rubidium copper vanadium fluoride Rb2Cu3VF10 (space group C2/m); PBE+U; average volume per atom 15.6 Å³ per atom
tetragonal thallium pertechnetate; SevenNet-0 (machine-learned potential); Hill shear modulus 4.20 GPa; Hill-averaged Young's modulus 11.80 GPa; elastic stiffness constant C11 27.32 GPa; elastic stiffness constant C12 21.87 GPa; elastic stiffness constant C13 16.68 GPa; elastic stiffness constant C33 23.45 GPa
ordered Ta0.25Nb0.75S2 (space group P2/m), under biaxial strain of +1.5% in the (001) plane; DFT-PBE; average volume per atom 20.0 Å³ per atom
niobium molybdenum silicide NbMoSi4 (space group Cmme); optB88-vdW; formation energy per atom -0.32 eV/atom
C54 titanium disilicide, uniaxially strained by -1% along [001]; PET-OMAD-S (machine-learned potential); elastic strain energy 1.566 meV atom⁻¹; axial stress under uniaxial loading (tensile positive) -3.715 GPa
TaIrCo2 (space group P4/mmm), +1.12% shear strain between [110] and [001]; PET-OMat-S (machine-learned potential); wavenumber of the lowest-lying optical phonon at the Brillouin zone centre (negative if imaginary) 120.0 cm⁻¹
lead tin niobium oxide Pb2SnNb3O9 (space group P4/mmm); DFT-PBE; DOS within ~0.4 eV of EF 0.367 states/eV per atom
intermetallic CoAl2 (space group P-3m1); EAM (force field) (remark: doubtful: it relaxed to a cell whose proportions differ from the given one's by over 8%); incompressibility 93 GPa
ordered MgSn0.5Ge0.5O3 (space group R3); rigid-ion Morse (force field) (remark: without LO-TO splitting); maximum zone-center phonon frequency (no LO-TO splitting) 847 cm⁻¹
copper cobalt manganese oxide Cu2CoMnO4 (space group I-4m2); LDA+U; net spin moment 0.92 μB per atom
barium tin titanium oxide Ba2SnTiO6 (space group Fm-3m), under biaxial strain of +2% in the (001) plane; DFT-PBE; elastic strain energy 8.935 meV atom⁻¹; mean in-plane normal stress in the tension-positive convention 5.236 GPa
lanthanum scandium sulfide LaScS3 (space group Pnma), under biaxial strain of -0.75% in the (010) plane; DFT-PBE; me* 0.56 m_e
SnGe6Pb (space group P3m1), (0001) biaxial strain, ε∥ = +2.25%, ε⊥ = 0; DFT (LDA) (remark: doubtful); elastic strain energy 10.69 meV atom⁻¹
WNb2 (space group P-3m1); DFT-PBE; DOS within ~0.2 eV of EF 0.949 states/eV per atom
TaNbC2 (space group P-6m2); DFT-r2SCAN; DOS within ~0.2 eV of EF 0.416 states/eV per atom; mean Fermi speed 6.376 10⁵ m/s
Y2ScInN4 (space group Cm); DFT-r2SCAN (remark: without LO-TO splitting); maximum zone-center phonon frequency (no LO-TO splitting) 600 cm⁻¹
G-phase Zr6Co7Al16, uniaxially strained by +0.5% along [001]; DFT-PBEsol; DOS within ~0.4 eV of EF 0.699 states/eV per atom; elastic strain energy -0.879 meV atom⁻¹; axial stress under uniaxial loading (tensile positive) -0.627 GPa
magnesium silicon nitride (space group P3m1); DFT-PBE; Hill shear modulus 81.47 GPa; Hill-averaged Young's modulus 206.6 GPa; elastic stiffness constant C11 284.1 GPa; elastic stiffness constant C12 102.6 GPa; elastic stiffness constant C13 63.35 GPa; vs experiment: MgSiN2 (Pna21): shear modulus = 113 GPa (powder), Young's modulus = 281 GPa (ceramic)
platinum palladium nickel silicide Pt2PdNiSi4 (space group Pm); AM05; DOS within ~0.2 eV of EF 0.264 states/eV per atom
cubic CsPbCl3 (space group Pm-3m), -0.8% biaxial strain in the (001) plane; DFT-PBE; average volume per atom 37.0 Å³ per atom; vs experiment: unstrained CsPbCl3 (Pm-3m): volume = 35.22 Å³/atom (diffraction)
CeC (space group Fm-3m); DFT (LDA); DOS within ~0.2 eV of EF 0.833 states/eV per atom; mean Fermi speed 3.119 10⁵ m/s
Sr2PbSnO6 (space group C2/m), +3% biaxial strain in the (001) plane; DFT-PBE; average volume per atom 15.1 Å³ per atom
Mg3SSe2 (space group Imm2); DFT (LDA); me* 0.19 m_e
ordered Zn0.5Hg0.5I2 (space group P-4m2), under biaxial strain of -2.4% in the (001) plane; PET-OMat-S+D3(BJ) (machine-learned potential); elastic strain energy 3.910 meV atom⁻¹; mean in-plane normal stress in the tension-positive convention -0.716 GPa
AsTaO4 (space group Cmmm); HSE06@PBE; calculated bandgap energy 2.18 eV
Ruddlesden-Popper Sr2TiO4 (space group I4/mmm), -1.5% biaxial strain in the (100) plane; PET-MAD-S 1.6+D3(BJ) (machine-learned potential); average volume per atom 13.2 Å³ per atom; vs experiment: unstrained Sr2TiO4 (I4/mmm): volume = 13.58 Å³/atom (diffraction)
Nb2SeC (space group Imm2), using the Nb2SC cell parameters; DFT-PBEsol; calculated bandgap energy 0.00 eV
ZrSeN2S (space group I-4m2); DFT-PBEsol; formation energy per atom -0.17 eV/atom
barium titanium lead oxide Ba2TiPbO6 (space group P4/mmm); SevenNet-0 (machine-learned potential); formation energy per atom -2.41 eV/atom
zirconium tantalum carbide ZrTaC2 (space group R-3m), +3% shear, axes [1-100] and [0001]; CHGNet 0.3.0 (machine-learned potential); elastic strain energy 2.621 meV atom⁻¹; shear stress τ 2.389 GPa
Pb2HfTiO6 (space group I4mm), at 7.5 GPa; HSE03; calculated direct band gap 3.518 eV
titanium iridium silicide TiIrSi4 (space group R-3m); DFT-PBE; DOS within ~0.2 eV of EF 0.377 states/eV per atom